Within PBEsol, YMg₂Si₂ [C2/m] is found to have an atomic volume of 20 Å³/atom.

Within rVV10, CaAgSeBr [R3̄m] is found to have an atomic volume of 27 Å³/atom.

Within rVV10, TiMoS₃Se [P3m1] (+1.5% uniaxial strain along [11-20]) is found to have an atomic volume of 20 Å³/atom.

Within r2SCAN, Sc6Se3Te2O [C2/m] is found to have an atomic volume of 21 Å³/atom.

InAl2GaAsBi3 [Pm] was studied in PET-MAD-S 1.6 (machine-learned potential), where its atomic volume equals 31 Å³/atom.

Within PET-MAD-S 1.6 (machine-learned potential), N₂H₈AtCl [F4̄3m] is found to have an atomic volume of 12 Å³/atom.

Within HSE06, paramontroseite VO₂ (+1% biaxial strain in the (001) plane) is found to have an atomic volume of 11 Å³/atom. As measured, unstrained VO2 (Pnma) has a volume of 11.21 Å³/atom (diffraction).

ZnSnPAs [I2₁2₁2₁] was studied in r2SCAN, where its atomic volume equals 24 Å³/atom.

BeMg₃SeTe₂S [Cm] was studied in PBEsol, where its atomic volume equals 26 Å³/atom.

Within r²SCAN+D3(BJ), BaSrSe₂O₈ [R3̄] is found to have an atomic volume of 16 Å³/atom.

Within PET-MAD-S 1.6 (machine-learned potential), LaCN₂F [P2₁/m] is found to have an atomic volume of 14 Å³/atom.

CsNaMoCl₆ [P312] was studied in PBEsol, where its atomic volume equals 33 Å³/atom.

Within r²SCAN+rVV10, Ge2MgSe2Te [Immm] is found to have an atomic volume of 23 Å³/atom.

MgCN₂ [P6₃/mmc] was studied in PBEsol, where its atomic volume equals 11 Å³/atom.

HgCd₄STe₄ [R3m] (-0.8% biaxial strain in the (0001) plane) was studied in r2SCAN, where its atomic volume equals 33 Å³/atom.

D022 NbAl₃ was studied in HSE06, where its atomic volume equals 16 Å³/atom.

Sc₂InAl₂N₅ [C2/m] (+2% biaxial strain in the (001) plane) was studied in PBEsol, where its atomic volume equals 11 Å³/atom.

In₄Al₂AsSb₅ [P3m1] (-1% biaxial strain in the (0001) plane) was studied in PET-OMat-S (machine-learned potential), where its atomic volume equals 33 Å³/atom.

Within PBEsol, RbCeS₂ [R3̄m] (+1.2% uniaxial strain along [1-100]) is found to have an atomic volume of 29 Å³/atom. In experiments on unstrained RbCeS2 (R-3m), the volume is 29.77 Å³/atom (293 K, diffraction).

Within PET-MAD-S 1.6 (machine-learned potential), Au₃VTe₄ [P4̄3m] is found to have an atomic volume of 30 Å³/atom.

Within HISS, Ir₂NiCoAl₄ [Cmmm] is found to have an atomic volume of 12 Å³/atom.

Cs4BeSb2 [R-3m] was studied in r2SCAN, where its atomic volume equals 51 Å³/atom.

V₇Ir [I4/mmm] was studied in PET-OMat-S (machine-learned potential), where its atomic volume equals 13 Å³/atom.

Within HSE06, BaVF₆ [R3̄m] is found to have an atomic volume of 14 Å³/atom.